| crystal | symmetry | system | theory | remark | atomic volume [Å³ per atom] | measured |
|---|---|---|---|---|---|---|
| AlBGa₂N₄ | No. 8 | - | PET-OMAD-S (machine-learned potential) | - | 9.7 | - |
| In₂GaAs₃ (indium gallium arsenide) | No. 156 | - | PBE | - | 27.7 | - |
| ordered Cd₀.₂₅Hg₀.₇₅Te | No. 215 | - | Stillinger-Weber (force field) | - | 33.8 | - |
| KZnP (potassium zinc phosphide) | No. 194 | +2% isotropic strain within the (0001) plane | PBE+D4 | - | 25.0 | unstrained KZnP (P63/mmc): volume 24.48 Å³/atom (diffraction) |
| AgH₈Li₃N₄ | No. 82 | - | PBEsol | - | 8.2 | - |
| Ba₃ZrTi₂O₉ (barium zirconium titanium oxide) | No. 38 | - | PBEsol | - | 13.2 | - |
| WMo₂VTe₈ (tungsten molybdenum vanadium telluride) | No. 25 | - | rev-vdW-DF2 | - | 25.2 | - |
| C₂HfSi | No. 160 | +1% isotropic strain within the (0001) plane | rev-vdW-DF2 | - | 13.4 | - |
| YPd₃Ge (yttrium palladium germanide) | No. 99 | +3% isotropic strain within the (001) plane | PBEsol | - | 18.3 | - |
| MgTe | Fm-3m | at 3 GPa | PBE | - | 25.2 | MgTe (P63mc) at ambient pressure: volume 33.00 Å³/atom (diffraction) |
| ordered HfRuAs₀.₅P₀.₅ | No. 174 | - | SevenNet-0 (machine-learned potential) | - | 15.9 | - |
| ordered Cd₀.₅Hg₀.₅S | No. 115 | - | r2SCAN | - | 25.8 | - |
| SiO2 | P6422 | - | r2SCAN | - | 13.6 | volume 13.23 Å³/atom (diffraction) |
| La2TiBiO6 | P4/mmm | - | SevenNet-l3i5 (machine-learned potential) | - | 15.2 | - |
| ordered Hf₀.₂₅Ti₀.₇₅N | No. 123 | -1% isotropic strain within the (001) plane | SevenNet-0 (machine-learned potential) | - | 10.1 | - |
| intermetallic Fe₃Pt₂Ni₅ | No. 12 | +3% isotropic strain within the (001) plane | EAM (force field) | - | 11.6 | - |
| B₃GaP₄ | No. 215 | - | GFN1-xTB (tight binding) | - | 14.6 | - |
| Al2Ni | P-3m1 | - | PET-OMAD-S (machine-learned potential) | - | 13.5 | - |
| WVO₄ (tungsten vanadium oxide) | No. 113 | - | MACE-MPA-0 (machine-learned potential) | doubtful: it relaxed to a cell whose proportions differ from the given one's by over 8% | 11.5 | - |
| RuIr4Co3 | P2 | - | PET-OMat-S (machine-learned potential) | - | 13.2 | - |
| ordered In₀.₅Ga₀.₅Se₀.₅Te₀.₅ | No. 8 | -1.5% isotropic strain within the (100) plane | MACE-MPA-0 (machine-learned potential) | - | 25.7 | - |
| vacancy-ordered double perovskite Rb2SnBr6 | Fm-3m | at 1 GPa | LDA | - | 29.8 | - |
| Sn₅C₃ (tin carbide) | No. 8 | - | optB88-vdW | - | 21.6 | - |
| NiAl₂B₆ (nickel aluminum boride) | No. 12 | - | PBEsol | - | 8.2 | - |